| compound | space group | case | functional | remark | result | lab value |
|---|---|---|---|---|---|---|
| tetragonal TiAgZnGa | P4mm | - | DFT (PBEsol) | without LO-TO splitting | top optical phonon 232 cm-1 | - |
| SnPbSi6 | P-42m | - | DFT (PBEsol) | - | shear modulus (Hill average) 41.67 GPa; Young's modulus (Hill average) 104.7 GPa; elastic constant C11 111.8 GPa; elastic constant C12 51.95 GPa; elastic constant C13 51.11 GPa; elastic constant C33 113.9 GPa | - |
| K2Na2OSe | P4mm | - | r2SCAN meta-GGA | - | lowest optical phonon at the zone centre (negative if imaginary) -33.34 cm⁻¹; mean electronic relative permittivity 3.372; long-wavelength refractive index (mean over directions) 1.836; birefringence (extraordinary less ordinary index) 0.005 | - |
| tetragonal Mg3ScAg4 | P4/mmm | - | MACE-MPA-0 (machine-learned potential) | without LO-TO splitting | top optical phonon 214 cm-1 | - |
| Cu3Au-type Ni3Sn | - | biaxial ε∥ = +1.5%, (001) plane | PET-MAD-S 1.6 (machine-learned potential) | without LO-TO splitting | top optical phonon 248 cm-1 | - |
| orthorhombic tellurium(VI) oxide | Pnna | - | DSH | - | calculated band gap 4.8 eV | TeO3 (R-3c): band gap = 3.1 eV (reanalysis of a published diffuse reflectance spectrum) |
| monoclinic Hf2Zr2Se7Te | Pm | - | PET-OMAD-S (machine-learned potential) | doubtful: it includes the strain energy of another functional's geometry | energy of formation -1.3 eV/atom | - |
| tetragonal NbPt2 | I4/mmm | - | r2SCAN meta-GGA | - | bulk modulus 256 GPa | - |
| tetragonal LaPtGa3 | I4mm | - | LDA (VWN) | - | density of states within about 0.2 eV of the Fermi level 0.461 states/eV per atom | - |
| orthorhombic KGaSe3 | Cmc2_1 | - | DFT (PBEsol) | - | highest zone-centre vibration of the computed cell 216.0 cm⁻¹ | - |
| Pb2Se3 | R-3m | - | vdW-DF-cx | - | density of states within about 0.2 eV of the Fermi level 0.577 states/eV per atom | - |
| orthorhombic ScInZnSe3 | Cmcm | - | AM05 | - | volume 24 Å³/atom | - |
| rock-salt magnesium selenide | Fm-3m | +1.2% strain applied along the [001] axis | DFT-LDA | without LO-TO splitting | top optical phonon 202 cm-1 | - |
| InGaAl2Sb4 | Cm | - | TASK | - | hole mass (harmonic mean over directions) 0.158 m_e | - |
| rhombohedral Lu2C3N6 | R-3c | - | HSE06 hybrid DFT | - | calculated smallest direct gap 5.520 eV | - |
| tetragonal aluminium arsenate | I-4 | +3% biaxial strain in (001), no Poisson relaxation | DFT (PBEsol) | - | calculated smallest direct gap 4.399 eV | - |
| CdHg5Se2Te4 | C2 | - | PET-MAD-S 1.6+D3(BJ) (machine-learned potential) | - | transverse speed of sound in a polycrystal 1.243 km/s; elastic Debye temperature 130.4 K | - |
| ZrIrCu | Cmcm | at 10 GPa | HSE06 hybrid DFT | without LO-TO splitting | top optical phonon 256 cm-1 | - |
| tetragonal Y2ZrO3 | I4/mmm | - | WC | - | calculated band gap 0.0 eV | - |
| orthorhombic SrCu3O4 | Cmmm | - | WC | doubtful | volume 13 Å³/atom | - |
| monoclinic RbKAuAs | P2_1/m | - | r2SCAN meta-GGA | - | lattice constant a 6.233 Å; lattice constant b 6.376 Å; lattice constant c 6.563 Å; density 5.268 g/cm³; mean distance to the nearest neighbour 2.975 Å; β of the conventional cell 106.6 ° | - |
| SrCa3S4 | P4/mmm | - | r2SCAN meta-GGA | - | energy of formation -2.5 eV/atom | - |
| zinc-blende GaAs | F-43m | - | PET-OMat-S (machine-learned potential) | without LO-TO splitting | top optical phonon 252 cm-1 | highest zone-centre phonon = 269.1 cm⁻¹ (polycrystal, 295 K, micro-Raman) |
| Ta2Ti2MoP5 | P-6m2 | - | DFT (PBEsol) | - | energy of formation -1.0 eV/atom | - |